Simulation summary

r2SCAN run on Pd8Si2P [P-1], neutral Si vacancy defect, periodic cell with 33 atoms finished: average outward displacement of the defect's nearest neighbors = 0.001 Å, maximum host-atom displacement = 0.234 Å
MACE-MPA-0 (machine-learned potential) run on FePd2Ni6 [C2/m] finished: shear modulus (VRH average) = 83.77 GPa, modulus of elasticity (Hill average) = 219.5 GPa, ν (Hill average) = 0.310, longitudinal wave speed cL in a polycrystal = 5.679 km/s, transverse acoustic velocity vT in polycrystalline form = 2.980 km/s, Debye temperature ΘD from the average sound velocity = 431.7 K
HSE06 run on silver bismuth telluride [R-3m], I-on-Te substitution, 1 out of 14 (remark: doubtful) finished: mean density of states in a window of roughly ±0.4 eV centred on EF = 0.214 states/eV per atom
PBEsol run on Zn2Ge2TeSe [Pm] finished: crystal density = 6.480 g cm⁻³, ⟨dNN⟩ = 2.643 Å, mean bond length at the Te site for 6-fold coordination = 2.839 Å, mean bond length at the Se site for 6-fold coordination = 2.717 Å
r2SCAN+SOC run on Sc5Pd2As [Fmmm], neutral As-on-Pd antisite, periodic cell with 32 atoms finished: mean density of states in a window of roughly ±0.4 eV centred on EF = 0.863 states/eV per atom
PBEsol run on CuInCr4Se8 [I-4m2] finished: mean density of states in a window of roughly ±0.4 eV centred on EF = 0.258 states/eV per atom, spin polarisation near the Fermi level = 74.35 %, largest local magnetic moment (spin contribution) = 2.888 μ_B
LDA run on CaNi3Si2 [P6/mmm], Ge substituting for Si, 1 in 12 finished: mean density of states in a window of roughly ±0.4 eV centred on EF = 0.567 states/eV per atom
PET-OMat-S (machine-learned potential) run on Ga2Al10SiAs5Sb6 [Cm], near configuration (remark: doubtful: the cells may differ in a second way, such as a distortion that only some of them made, so their differences needn't come from the stated change) finished: pair interaction energy (negative = attractive) = 0.173 eV
TM run on ScIrO4 [P21/c] finished: mean density of states in a window of roughly ±0.4 eV centred on EF = 0.583 states/eV per atom
PET-OMat-S (machine-learned potential) run on BaSi2-type barium digermanide, K-on-Ba substitution (9-fold site), 1 out of 16 finished: ΔE_sub = 1.42 eV
WC run on TiSiC2 [P3m1], (11-20) surface plane, slab thickness = 6.5 Å finished: E_vac − E_VBM = 3.93 eV
r2SCAN run on Hf3ZrZn2In5 [Pm] finished: mean bond length at the Zr site for 12-fold coordination = 3.050 Å, mean bond length at the Hf site for 12-fold coordination = 3.070 Å
WC run on Sc6InGa5 [Immm], neutral Sc-on-Ga antisite (site 2 of 3), 24-atom cell finished: mean density of states in a window of roughly ±0.4 eV centred on EF = 0.781 states/eV per atom
PET-OMat-S+D3(BJ) (machine-learned potential) run on CaCuAuSiSe4 [C2] (remark: doubtful: the cell and its end members may not have kept one structure) finished: alloy formation enthalpy from the I222 parent compounds CaAu2SiSe4 and CaCu2SiSe4 = 6.180 meV/atom
r2SCAN run on NiCu3 [I4/mmm] finished: a-axis length = 3.570 Å, length of lattice vector c = 6.988 Å
HSE06 run on SrNiCu2Ga4 [R-3m], (10-10) surface plane, slab thickness = 3.6 Å (remark: doubtful: it includes the strain energy of another functional's geometry) finished: γ_surf = 1.08 J m-2
PBEsol run on Al2PSb [Pmn21] finished: transverse acoustic velocity vT in polycrystalline form = 3.104 km/s, Debye temperature ΘD from the average sound velocity = 354.9 K
PBEsol run on Y6P5As [C2/m], neutral Ar interstitial, 36-atom cell, from the pure elements finished: formation enthalpy = 6.40 eV
r2SCAN-L run on TiCu2Al [Fm-3m], Au-on-Al substitution, 1 out of 8 (remark: doubtful: it includes the strain energy of another functional's geometry) finished: ΔE_sub = 0.42 eV
PBEsol run on Mn3FeCo4 [P4/mmm], neutral Mn-on-Fe antisite, 32-atom cell finished: mean density of states in a window of roughly ±0.4 eV centred on EF = 0.827 states/eV per atom, spin polarisation near the Fermi level = 60.51 %, net spin magnetic moment per cell = 66.19 μ_B, largest local magnetic moment (spin contribution) = 2.823 μ_B
r2SCAN run on BiIn3Se6 [P21/m], Pb-on-In substitution (site 2 of 3), 1 out of 12 finished: a-axis length = 11.30 Å, b lattice parameter = 4.090 Å, length of lattice vector c = 13.37 Å, ⟨dNN⟩ (dopant site, 5-fold coordination) = 2.902 Å, relative change in mean atomic volume = 0.951 %
rVV10 run on Sn2PtSe6 [P-31m] finished: volume = 25.7 Å3/atom
r2SCAN run on CsLi2Sb [Pmmn], (100) surface, 9.5 Å film finished: E_vac − E_VBM = 3.38 eV
HSE06 run on Ag2CdSiS4 [Pmn21], Te-on-S substitution (site 1 of 3), 6.25% Te doping finished: calculated widest gap in the density of states around EF = 1.812 eV, calculated HOMO-LUMO gap = 1.812 eV [experimental value: undoped Ag2CdSiS4 (Pmn21): band gap = 2.56 eV (powder, diffuse reflectance)]